Crystal, Space group, System, Method, Remark, Result, experiment
K₆O₇Si₂, "P2₁/c, monoclinic", 16 GPa, GGA-PBEsol, -, theoretical energy band gap 4.80 eV, -
Cu2Te, I41/amd, -, revPBE+D3, doubtful, density of states within about 0.2 eV of the Fermi energy 0.022 states/eV per atom, -
ordered ZnGe₀.₅Si₀.₅N₂, "P2₁, monoclinic", applied [001]–[010] shear of +2.25%, r2SCAN meta-GGA, -, CBM effective mass 0.27 mₑ, -
B₃P₄Sb, "Amm2, orthorhombic", -, r2SCAN meta-GGA, doubtful: it includes the strain energy of another functional's geometry, E_form 0.58 eV/atom, -
BiS₄V, "P2/m, monoclinic", "(100) plane strained biaxially by +3%, remaining dimensions unchanged", PBE+D3(BJ), -, density of states within about 0.2 eV of the Fermi energy 0.401 states/eV per atom; spin polarisation in the vicinity of the Fermi level 48.18 %; energy difference ΔE with respect to the unstrained lattice 16.89 meV/atom; mean in-plane stress (negative in compression) 4.364 GPa, -
ordered Cd₁.₅Mg₀.₅SnO₄, "Pm, monoclinic", "(100) plane strained biaxially by +2%, remaining dimensions unchanged", GGA-PBEsol, -, CBM effective mass 0.16 mₑ, -
rhombohedral Sb, -, -1% axial strain in the [112̄0] direction, PBEsol+SOC, doubtful, density of states within about 0.2 eV of the Fermi energy 0.090 states/eV per atom, -
C₂SiW, "P3m1, trigonal", -, r2SCAN meta-GGA, -, density of states within about 0.2 eV of the Fermi energy 0.336 states/eV per atom, -
Au₇Zn, "P2/m, monoclinic", "uniaxial strain ∥ [010]: +1.5%, transverse dimensions constant", DFT-LDA, -, density of states within about 0.2 eV of the Fermi energy 0.283 states/eV per atom, -
cubic NSc, -, applied [110]–[001] shear of +1.12%, r2SCAN meta-GGA, without LO-TO splitting, highest optical phonon frequency at Γ 307 1/cm, "NSc (Fm-3m): highest zone-centre phonon = 340.7 cm⁻¹ (film, spectroscopic ellipsometry)"
CuInGeSe4, I-4, +1% biaxial strain in the (001) plane, r2SCAN meta-GGA, -, energy difference ΔE with respect to the unstrained lattice 0.513 meV/atom; mean in-plane stress (negative in compression) 0.365 GPa, -
HgS₄Se₂Zn₅, "Cm, monoclinic", -, SevenNet-0+D3(BJ) (machine-learned potential), without LO-TO splitting, highest optical phonon frequency at Γ 287 1/cm, -
C₆HfTa₅, "P3̄m1, trigonal", +2.4% axial strain in the [0001] direction, PET-OMat-S (machine-learned potential), -, energy difference ΔE with respect to the unstrained lattice 7.923 meV/atom; uniaxial stress σ (positive in tension) 9.193 GPa, -
GeN₂Zn, "P6̄m2, hexagonal", -, r2SCAN+D3(BJ), -, density of states within about 0.2 eV of the Fermi energy 0.313 states/eV per atom, -
AlBN₂, "P6̄m2, hexagonal", -, DFT-LDA, -, V/N 10.8 Å3/atom, -
ordered PtGe₀.₂₅Si₀.₇₅, "Cmc2₁, orthorhombic", -, PET-OMat-S (machine-learned potential), -, V/N 15.7 Å3/atom, -
ordered Cd₀.₂Mg₀.₈O, "I4̄m2, tetragonal", "biaxial ε_∥ = -0.8%, (001) plane", r2SCAN meta-GGA, -, lattice parameter a 3.260 angstrom; c-axis lattice parameter 23.71 angstrom; density 3.817 g/cm^3; ⟨d_NN⟩ 1.994 angstrom; minimum distance from Mg to its nearest neighbors 1.965 angstrom; maximum first-shell bond length around magnesium 1.980 angstrom, -
Co₈Nb₃Ti, "P4̄m2, tetragonal", -, GGA-PBE, -, E_form -0.17 eV/atom, -
NiAs-type MoN, "P6₃/mmc, hexagonal", -, GGA-PBE, -, density of states within about 0.2 eV of the Fermi energy 0.481 states/eV per atom; ⟨v_F⟩ 6.843 10⁵ m/s, -
Mn₂Ni, "I4/mmm, tetragonal", -, GGA-PBE, not the ground state, magnetization M 0.81 μB/atom, -
rock-salt GaAs, Fm-3m, -, PBE+D3(BJ), -, density of states within about 0.2 eV of the Fermi energy 0.550 states/eV per atom; ⟨v_F⟩ 9.550 10⁵ m/s, -
Co₄GeO₈V, "P1, triclinic", -, PBE+U, -, V/N 10.7 Å3/atom, -
InSbSeTe₂, -, "isolated sheet, +1% in-plane biaxial strain", PET-OMat-S (machine-learned potential), -, energy difference ΔE with respect to the unstrained lattice 1.470 meV/atom; mean in-plane 2D stress (positive = tensile) 0.750 N/m, -
ordered W₀.₅Mo₀.₅N, "P3m1, trigonal", -, GGA-PBE, -, V/N 11.9 Å3/atom, -
Cs₂F₂GaH₄Li, "C2/m, monoclinic", +2% axial strain in the [001] direction, GGA-PBEsol, -, V/N 16.1 Å3/atom, -
MnP-type NiSi, -, 8 GPa, GGA-PBEsol, -, density of states within about 0.2 eV of the Fermi energy 0.225 states/eV per atom, -
GaP, -, "(110) plane strained biaxially by +2%, remaining dimensions unchanged", GFN1-xTB (tight binding), -, energy difference ΔE with respect to the unstrained lattice 8.918 meV/atom; mean in-plane stress (negative in compression) 3.022 GPa, -
ordered PbS₀.₅Se₀.₅, "P4/mmm, tetragonal", +1% axial strain in the [001] direction, GGA-PBEsol, -, lowest ω_opt(Γ) (< 0 if imaginary) -31.96 1/cm, -
FeNbO4, I-4m2, -, GGA-PBE, not the ground state, maximum atom-resolved spin moment 3.961 Bohr magnetons, -
Cl₂NiO₂Sn, -, "isolated sheet, +1.5% uniaxial strain along the shortest lattice vector", DFT-LDA, -, magnetization M 0.33 μB/atom, -
LuO₄Ta, "P4̄m2, tetragonal", -, RPBE, -, E_form -2.91 eV/atom, -
CoMoNiSi₆, "P3m1, trigonal", -, GGA-PBEsol, -, theoretical energy band gap 0.00 eV, -